Compound & Space group & Case & Theory & Result & experiment \\
\hline
marcasite-type ruthenium diarsenide & Pnnm & under uniaxial strain of +2% in the [001] direction & DFT-r2SCAN & calculated smallest direct gap 0.911 eV & - \\
ZrNa$_{2}$Cs$_{2}$S$_{3}$Se & P1 & - & DD-r²SCANH & calculated smallest direct gap 5.447 eV & - \\
SnZrSSe$_{3}$ & P3m1 & P = 0.5 GPa & HSE06+D3 & calculated smallest direct gap 1.709 eV & - \\
Ag$_{2}$Ba$_{2}$SeTeCl$_{2}$ & P4mm & - & HISS+SOC & calculated smallest direct gap 2.497 eV; hole mass (harmonic mean over directions) 0.540 m_e; shear modulus (Hill average) 17.14 GPa; Young's modulus (Hill average) 44.49 GPa; elastic constant C11 67.59 GPa; elastic constant C12 21.29 GPa & - \\
InScK$_{2}$I$_{4}$Br$_{2}$ & P$\bar{1}$ & at the lattice parameters of Rb$_{2}$ScInI$_{4}$Br$_{2}$ & DFT-HSE06 & calculated smallest direct gap 3.014 eV & - \\
ZnO (zinc(II) oxide) & I4/m & - & DFT-HSE06 & calculated smallest direct gap 2.809 eV & ZnO (adamantine, P63mc): band gap = 3.3 eV (300 K) \\
CsI$_{2}$ & C2/m & shear strain of +6.75% between the [010] and [100] directions & DFT-HSE06 & calculated smallest direct gap 2.637 eV; energy relative to the unstrained cell 2.042 meV/atom; shear stress 0.164 GPa & - \\
ordered Mg$_{0.5}$Hg$_{0.5}$Te & Pmn2$_{1}$ & - & DFT-HSE06 & calculated smallest direct gap 1.285 eV & - \\
CrF$_{6}$ (chromium(VI) fluoride) & R$\bar{3}$ & - & DFT-HSE06 & calculated smallest direct gap 3.451 eV & - \\
Hg2Zn3S2Te3 & Imm2 & +2% uniaxial strain along [100], other dimensions held & DFT-HSE06 & calculated smallest direct gap 0.752 eV; energy relative to the unstrained cell 2.902 meV/atom; uniaxial stress, positive in tension 1.664 GPa & - \\
BiSb3SeTe5 & Pm & - & B1WC & calculated smallest direct gap 0.524 eV & - \\
strontium pyroantimonate weberite & - & under biaxial strain of -1.6% in the (001) plane & HLE17 & calculated smallest direct gap 2.386 eV & - \\
Al$_{2}$GaN$_{3}$ & I$\bar{4}$m2 & [001] axis strained by -4.5%, remaining dimensions unchanged & GLLB-SC & calculated smallest direct gap 5.533 eV & Al2GaN3 (alloy, P63mc): band gap = 4.87 eV (film, optical transmittance and reflectance) \\
Ca$_{6}$S$_{5}$Se & C2/m & under uniaxial strain of -1% in the [100] direction & evGW0@r²SCAN & calculated smallest direct gap 5.045 eV & - \\
Sn$_{2}$CdBeAs$_{4}$ & I$\bar{4}$ & - & DFT-HSE06 & calculated smallest direct gap 0.799 eV & - \\
ordered Ga$_{0.5}$In$_{0.5}$P$_{0.5}$Sb$_{0.5}$ & I2$_{1}$2$_{1}$2$_{1}$ & - & M05-2X & calculated smallest direct gap 2.497 eV & - \\
ordered AgGaSe$_{0.5}$S$_{0.5}$Te & C2 & under biaxial strain of -0.5% in the (001) plane & evGW0@r²SCAN & calculated smallest direct gap 1.484 eV & - \\
ordered AgScS$_{1.5}$Se$_{0.5}$ & C2 & (001) in-plane biaxial strain of +2%, no out-of-plane cell relaxation & DFT-r2SCAN & calculated smallest direct gap 2.366 eV & - \\
ordered Rb$_{2}$S$_{0.5}$Se$_{0.5}$ & P4/mmm & under biaxial strain of -0.5% in the (001) plane & HSE03+SOC & calculated smallest direct gap 2.513 eV; energy relative to the unstrained cell 0.203 meV/atom; mean in-plane stress, positive in tension -0.157 GPa & - \\
ordered In$_{0.2}$Al$_{0.8}$P$_{0.8}$As$_{0.2}$ & R3m & under uniaxial strain of +1% in the [1$\bar{1}$00] direction & DD-RSH-CAM+SOC & calculated smallest direct gap 2.771 eV & - \\
ordered Sr$_{1.5}$Ca$_{0.5}$NBr & R$\bar{3}$m & - & r²SCAN+D3(BJ) & calculated smallest direct gap 1.611 eV & - \\
ordered Cd$_{0.75}$Mg$_{0.25}$Se$_{0.5}$Te$_{0.5}$ & P3m1 & - & CAM-B3LYP & calculated smallest direct gap 3.769 eV & - \\
wolframite-type ScTaO4 & P2/c & +2% uniaxial strain along [100] & revPBE0+SOC & calculated smallest direct gap 6.585 eV & - \\
PbGaIO$_{6}$ & P312 & under biaxial strain of -0.5% in the (0001) plane & TASK & calculated smallest direct gap 3.279 eV & - \\